TaIrGe (Pnma) by LDA (remark: doubtful: it includes the strain energy of another functional's geometry) → enthalpy of formation -0.47 eV per atom
ordered Cd₀.₅Zn₀.₅Se₀.₈₇₅Te₀.₁₂₅ (P3m1), Ag replacing Cd (site 3 of 4), 1 out of 12 by r2SCAN → substitution energy E_sub 0.99 eV
CaRhN (P4/mmm), C replacing N, 1 out of 8 by r²SCAN+rVV10 → density of states N(E) averaged over approximately E_F ± 0.4 eV 0.429 states/eV per atom
HgS (P42/mnm), neutral S vacancy, 32-atom cell by r2SCAN → calculated largest gap near E_F 0.782 eV, calculated electronic gap between occupied and empty levels 0.782 eV [lab value: undoped HgS (P3221): band gap 2.0 eV]
PtTe₅ (Cmmm), (1 0 0) face, 4.1 Å thick film by PET-MAD-S 1.6 (machine-learned potential) → E_surf 0.36 J/m2
Ti6C2O (P42/mnm), (001) surface, 13.7 Å film by r2SCAN → vacuum work function 3.17 eV
sulphur trioxide (SO₃) (P2₁/c), Sb replacing S, 25% Sb doping by r²SCAN+D3(BJ)-ATM → net spin magnetisation per cell 1 Bohr magnetons, maximum site-projected spin moment 0.792 Bohr magnetons
ordered In₀.₅Ga₀.₅N (Pc), neutral missing Ga atom (site 1 of 2), calculated in a cell of 32 atoms by PBEsol → net spin magnetisation per cell 2.975 Bohr magnetons, maximum site-projected spin moment 0.531 Bohr magnetons
ScIr₂In (P4/mmm), Pd replacing Ir, 1 out of 16 by PBEsol → density of states N(E) averaged over approximately E_F ± 0.4 eV 0.255 states/eV per atom
Al₂BAs₃ (Imm2), (0 1 0) face, 5.7 Å thick film by PBEsol → vacuum work function 4.56 eV
BaSeS (Cmcm), sheet, 1 layer by rev-vdW-DF2 → energy of cleavage 0.41 J/m2
V₄CrIr₅ (P4/mmm) by PET-OMat-S (machine-learned potential) → bulk modulus B 248 GPa
YWN₂ (Pnma), (0 0 1) face, 10.4 Å thick film by r²SCAN+D3(BJ)-ATM → vacuum work function 4.26 eV
ordered Si₀.₁₂₅Ge₀.₈₇₅N₂ (R3̄) by HSE06 → calculated bandgap energy 4.25 eV
CaNi₂O₅ (Pmmn), (1 0 0) face, 8.9 Å thick film by r2SCAN → mean nearest-neighbour (NN) spacing 1.753 Å, slab thickness between the outermost nuclei 7.977 Å, shortest interatomic distance 1.395 Å
Fe₃Pt₂Ni₅ (P2/m) by PBEsol → lattice parameter a 6.214 Å, cell length b 2.584 Å, lattice parameter c 7.601 Å, D_calc 12.03 g/cm^3, mean nearest-neighbour (NN) spacing 2.477 Å, lattice angle β of the conventional cell 105.7 °
HfMoN (P4/nmm), (1 1 0) face, 9.0 Å thick film by PBEsol → density of states N(E) averaged over approximately E_F ± 0.2 eV 0.390 states/eV per atom
Y₃Pd₂Al (P4/mmm), (1 1 0) face, 9.8 Å thick film by SevenNet-l3i5 (machine-learned potential) → E_surf 0.69 J/m2
Ni₂AuGa (P4/mmm), Pb replacing Ga, 1 out of 8 by BEEF-vdW (remark: doubtful: it includes the strain energy of another functional's geometry) → substitution energy E_sub 1.52 eV
Y4Ru3Ni (I4/mmm), (100) surface, 7.1 Å film by HISS (remark: doubtful: it includes the strain energy of another functional's geometry) → E_surf 1.77 J/m2
Sr₂MnO₃F (P4/nmm), (1 0 0) face, 5.7 Å thick film by optB88-vdW (remark: not the ground state) → magnetic moment per atom 0.57 μB/atom
Pb5SnTe6 (C2/m), (010) surface, 13.6 Å film by HSE06 → calculated bandgap energy 1.11 eV
Zr₂Pt₂GaSb (I4̄2d) by HSE06 → calculated bandgap energy 1.41 eV
TaNbC (P3m1), V substituting for Nb, 11.1% V by PBEsol → density of states N(E) averaged over approximately E_F ± 0.4 eV 0.396 states/eV per atom
RbNiBr3 (P63/mmc), (10-10) surface, 18.8 Å film by HISS (remark: not the ground state; doubtful: it includes the strain energy of another functional's geometry) → E_surf 0.09 J/m2
UAu₂ (P6/mmm), (101̄0) face, 16.6 Å thick film by GAM (remark: not the ground state) → density of states N(E) averaged over approximately E_F ± 0.2 eV 2.028 states/eV per atom, spin polarization near the Fermi level 70.20 %, maximum site-projected spin moment 3.247 Bohr magnetons
GeSi₁₂C (R3m), In replacing Ge, 1 out of 4 by PET-MAD-S 1.6 (machine-learned potential) → substitution energy E_sub 1.41 eV
Fe₂Mo (P6₃/mmc), (101̄0) face, 12.0 Å thick film by PBEsol → magnetic moment per atom 0.54 μB/atom
NaC (Immm), (010) surface, 16.2 Å film by HSE06 → CBM depth below vacuum 1.66 eV
AgCd₂AlS₄ (I4̄2m) by PBEsol (remark: without LO-TO splitting) → maximum zone-center phonon frequency (no LO-TO splitting) 422 1/cm
Pd₅Ag₄Zn (P4/mmm), (1 1 0) face, 8.0 Å thick film by HSE12 (remark: doubtful: it includes the strain energy of another functional's geometry) → E_surf 1.14 J/m2
SrP2 (P21/c), (001) surface, 8.9 Å film by HSE06 (remark: doubtful: it includes the strain energy of another functional's geometry) → E_surf 0.67 J/m2